Computed values

Zr8C2N (space group No. 12), (111) slab
functional: r2SCAN+rVV10
surface energy γ: 2.12 J m⁻²

RhBiTeO6 (space group No. 163)
functional: r²SCAN
E_f: -1.16 eV per atom

CsCu2PaSe4 (space group Amm2)
functional: r²SCAN
E_f: -1.14 eV per atom

Ni4ScSi (space group No. 65), (130) slab, nonmagnetic calculation
functional: GGA-PBEsol
surface energy γ: 2.28 J m⁻²

Cd2AgTlS4 (space group No. 17)
functional: r2SCAN+rVV10
cell volume per atom: 25.1 A^3/atom

AlMnI3 (space group No. 148)
functional: r2SCAN+U+rVV10
cell volume per atom: 35.8 A^3/atom

Ba5Hf3O12 (space group No. 10)
functional: r2SCAN+rVV10
E_f: -3.38 eV per atom

VTi3C4 (space group No. 221)
functional: r²SCAN
bulk modulus K: 277 GPa

TiRhLaBaO6 (space group No. 11), point defect Na_i
functional: r2SCAN, against HSE06's band edges
donor level below the CBM: 0.38 eV
ionization energy of the deepest defect level, measured from the nearer band edge: 0.38 eV

In2PdBa4O8 (space group No. 139)
functional: HSE
calculated electronic band gap: 0.24 eV

Zr5C4N (space group No. 87)
functional: r²SCAN
E_f: -1.23 eV per atom

NdLaCs2Se4 (space group No. 10)
functional: GGA-PBEsol
energy to promote an f electron to empty band states (Hubbard-I limit): 6.2 eV

GaOs4Hf3 (space group No. 229)
functional: r²SCAN
bulk modulus K: 239 GPa

Sr2Si3O8 (space group No. 14)
functional: r²SCAN
shear modulus G: 29 GPa
elastic modulus (E): 75 GPa

hafnium titanate (HfTiO4) (space group No. 29)
functional: derived from the study of a defect (r2SCAN, against HSE06's band edges), and from the study of self-trapping (r2SCAN, with the carrier's self-interaction removed)
hole-to-proton replacement energy: -1.53 eV

SnSi7 (space group I-42m)
functional: r2SCAN+rVV10
E_f: 0.06 eV per atom

orthorhombic perovskite neodymium indate
functional: HSE
remark: 4f levels left out
calculated smallest direct gap: 4.26 eV
calculated band gap with SOC: 4.25 eV
experiment: optical gap 4.13 eV (powder, diffuse reflectance)

ZrHgO3 (space group No. 167)
functional: r²SCAN
E_f: -2.31 eV per atom

WMoB2 (space group I41md)
functional: r²SCAN
shear modulus G: 219 GPa
elastic modulus (E): 543 GPa

GaPt (space group No. 198), point defect V_Ga^{×}
functional: r²SCAN
total magnetic moment change ΔM upon vacancy formation: 0.00 Bohr magnetons

Cs3InO6 (space group No. 155), (0001) slab, alternative termination
functional: r²SCAN
remark: may be polar
surface energy γ: 0.35 J m⁻²

Ba2Sb2O7 (space group No. 74)
functional: r²SCAN
shear modulus G: 76 GPa
elastic modulus (E): 193 GPa

Li11Ga4C24 (space group P-3m1)
functional: r²SCAN
shear modulus G: 70 GPa
elastic modulus (E): 171 GPa

GeSi3O (space group No. 143), (01-11) slab
functional: r²SCAN
surface energy γ: 1.29 J m⁻²

rock-salt titanium nitride, (100) slab
functional: LDA
surface energy γ: 1.72 J m⁻²

L12 PdNi3 (space group No. 221), (100) slab
functional: r²SCAN
surface energy γ: 2.21 J m⁻²

Ti5ZrN5 (space group No. 8)
functional: r²SCAN
bulk modulus K: 236 GPa

phenakite-type lithium molybdate
functional: r²SCAN
self-trapping energy for holes: 0.67 eV
hole polaron level depth (ε_pol − E_VBM): 1.73 eV

RbTa7Mo2N10 (space group P-6m2)
functional: GGA-PBEsol
cell volume per atom: 11.0 A^3/atom

Tc3P (space group No. 82)
functional: r²SCAN
E_f: -0.37 eV per atom

FeZr4Ru3Te4 (space group I-42m)
functional: r2SCAN+rVV10
bulk modulus K: 154 GPa

AlBiCl4 (space group No. 146)
functional: r²SCAN
E_f: -1.41 eV per atom